Calculations on the (001) surface of Si [C2/m] (17.3 Å film, hydrogen-capped) with DFT (PBEsol) yield an IP of 4.8 eV.
With WC, we obtain for the wurtzite CdSe (10-10) surface [P6_3mc] (3.7 Å film) an IP of 5.6 eV. Experiment gives CdSe (P63mc) an ionisation energy of 6.62 eV (photoemission).
Calculations on a sheet of Zr3Se2S4 with DFT (LDA) yield an IP of 6.3 eV.
Calculations on the (11-20) surface of MgHg2STe2 [P3m1] (4.5 Å film) with PBEsol+D3(BJ) yield an IP of 5.5 eV.
With SCAN, we obtain for the Cd2ZnS2Se (010) surface [Imm2] (6.1 Å film) an IP of 5.7 eV.
Calculations on a sheet of ZrSnS4 with hybrid DFT (HSE06) yield an IP of 7.3 eV.
With DFT (PBE), we obtain for a neutral S monovacancy (V_S) (next to 2 Mo and 1 W) in a sheet of W2MoS6 (27-atom cell) an IP of 5.7 eV.
With DFT (PBEsol), we obtain for the LaY3O6 (11-20) surface [P3m1] (5.6 Å film) an IP of 4.0 eV.